Calculated properties

LAK predicts that an ultrathin sheet of molybdenum ditelluride has an electron affinity of 3.48 eV.
Experiment gives InSb (F-43m) an electron affinity of 4.59 eV. WC predicts that the wurtzite indium antimonide (10-10) surface (11.9 Å thick layer) has an electron affinity of 3.82 eV.
In the lab, the (100) surface of Ga2O3 (C2/m) shows an electron affinity of 4 eV (single crystal, (100) face, photoemission spectroscopy). PBE0@PBE gives the beta-gallium(III) oxide (100) surface (C2/m) (12.1 Å thick layer) an electron affinity of 4.38 eV.
r2SCAN predicts that the HgCdSTe (11-20) surface (R3m) (4.4 Å thick layer) has an electron affinity of 3.62 eV.
PBE predicts that the platinum(II) sulfide (101) surface (P42/mmc) (9.0 Å thick layer) has an electron affinity of 5.06 eV.
r2SCAN predicts that the Y2ScInN4 (100) surface (I-4m2) (7.2 Å thick layer) has an electron affinity of 2.24 eV.
HSE06 predicts that a (11-20)-oriented film of ScAlN2 (t_film ≈ 9 Å, surface ∥ parent {110}_cubic) has an electron affinity of 2.24 eV.
In the lab, MgO (Fm-3m) shows an electron affinity of 1.2 eV. r2SCAN predicts that a (001)-oriented surface of periclase (magnesium oxide) (8.5 Å thick layer) has an electron affinity of 1.33 eV.
PBE predicts that the (010) surface of CuGaAsCl (Cc) (7.9 Å film) has an electron affinity of 3.74 eV.
PBEsol gives a sheet of HfSnS4 (C2/m) (2 layers) an electron affinity of 6.29 eV.
When SiO2 (amorphous) is measured, the electron affinity is 0.9 eV (300 K, approximate). PBE predicts that the α-quartz silica (0001) surface (P3121) (10.9 Å thick layer) has an electron affinity of 4.15 eV.
LDA predicts that the Ga2PSb (11-20) surface (R3m) (4.0 Å thick layer) has an electron affinity of 3.95 eV.
LDA predicts that an ultrathin sheet of cadmium chloride (R-3m) (N = 2 layers) has an electron affinity of 4.60 eV.
rev-vdW-DF2 predicts that the CaTlScN2 (11-20) surface (R3m) (3.4 Å thick layer) has an electron affinity of 2.40 eV.
In experiments on SnO2 (rutile, P42/mnm), the electron affinity is 4.5 eV (approximate, from conduction band minimum versus vacuum). HSE06@PBE gives the (100) surface of SnO2 (I4/m) (16.2 Å film) an electron affinity of 6.39 eV.
r2SCAN gives the (11-20) surface of ZnSnBi2 (R3m) (4.6 Å film) an electron affinity of 4.10 eV.